Compound & Symmetry & System & Functional & Remark & Theoretical band-gap energy [eV] & experiment \\
\hline
rhombohedral LiYSSe & R3m, no. 160 & - & DD-r²SCANH & - & 3.19 & - \\
tetragonal IrIn6 & P4/mmm, no. 123 & at 4 GPa & HSE06 hybrid DFT & - & 0.00 & - \\
CuAu-ordered CuInTe2 & P-4m2 & - & WC & - & 0.00 & CuInTe2 (I-42d): band gap 1.0 eV \\
tetragonal SrSc2S4 & I422, no. 97 & - & HSE06 hybrid DFT & - & 2.77 & - \\
Ra2SrCaBr8 & C2/m & +2% uniaxial strain along [010] & HSE06 hybrid DFT & - & 5.07 & - \\
B20 PtAl & - & +0.75% shear strain between [110] and [001] & r²SCAN+SOC & - & 0.00 & unstrained PtAl (P213): band gap 0 eV (a metal, no gap) \\
cubic BaTaO3 & Pm-3m, no. 221 & on the lattice of BaScO3 & LDA+SOC & - & 0.00 & - \\
hexagonal AlZrSiN & P63mc, no. 186 & on the lattice of AlTiSiN & HISS & - & 0.00 & - \\
tetragonal Mg3BeN2O & P4/mmm, no. 123 & - & B3LYP & - & 2.94 & - \\
monoclinic RbKPdBr2Cl2 & P2/m, no. 10 & - & DFT (PBEsol) & - & 1.29 & - \\
orthorhombic ZnCd4SSe4 & Imm2, no. 44 & - & HSE06 hybrid DFT & - & 1.66 & - \\
4H-zinc sulfide & - & - & HSE06 hybrid DFT & - & 3.43 & band gap 3.85 eV (4H) \\
tetragonal Zn2SnGeP4 & I-4, no. 82 & - & evGW@r²SCAN & - & 2.12 & - \\
cubic Hf3TaN & Pm-3m, no. 221 & - & SG4 & - & 0.00 & - \\
RbKLiTiOF5 & Imm2 & - & DD-r²SCANH+SOC & - & 9.08 & - \\
hexagonal Ca4N2ClI & P-6m2, no. 187 & -3% uniaxial strain along [11-20], other dimensions held & DFT-LDA & - & 1.98 & - \\
tetragonal lithium aluminum telluride & I-42d, no. 122 & - & r²SCAN0 & - & 3.97 & - \\
double perovskite Ba2MnWO6 & Fm-3m & - & HSE06 hybrid DFT & not the ground state & 2.62 & - \\
trigonal InSnSb & P3m1, no. 156 & +1.5% uniaxial strain along [0001] & rev-vdW-DF2 & - & 0.00 & - \\
W2MnRu & Fm-3m & - & HSE06 hybrid DFT & - & 0.00 & - \\
trigonal RaSr2Se3 & P-3m1, no. 164 & +2% biaxial strain in the (11-20) plane, other dimensions held & HSE06 hybrid DFT & - & 3.03 & - \\
orthorhombic CuGaSeTe & I212121, no. 24 & +2.4% biaxial strain in the (100) plane, other dimensions held & r2SCAN meta-GGA & - & 0.32 & CuGaSeTe (I-42d): band gap 1.5 eV (film, optical transmittance and reflectance) \\
tetragonal Ba10CaLa & I4/mmm, no. 139 & +2% biaxial strain in the (100) plane & HSE06 hybrid DFT & - & 0.00 & - \\
shirokshinite (KNaMg2Si4O10F2) & - & -3% uniaxial strain along [100] & HSE06 hybrid DFT & - & 7.28 & - \\